DFT results

Compound  Space group  Method  Theoretical band gap [eV]  measured
pyrochlore LHO  Fd-3m  r2SCAN  4.79  La2Hf2O7 (pyrochlore, Fd-3m): optical gap = 5.55 eV (film, indirect, annealed at 950 C, transmittance Tauc plot)
orthorhombic Ca₂Rh₃Bi₅  Cmc2₁  r2SCAN+rVV10  0.00  -
orthorhombic tungsten sulfide selenide  Pnma  HSE06  1.55  WSeS (P3m1): optical gap = 1.9 eV (film, 1 layer, 0 K, photoluminescence)
monoclinic CdZnAlSbTe₂  Cm  r2SCAN  1.55  -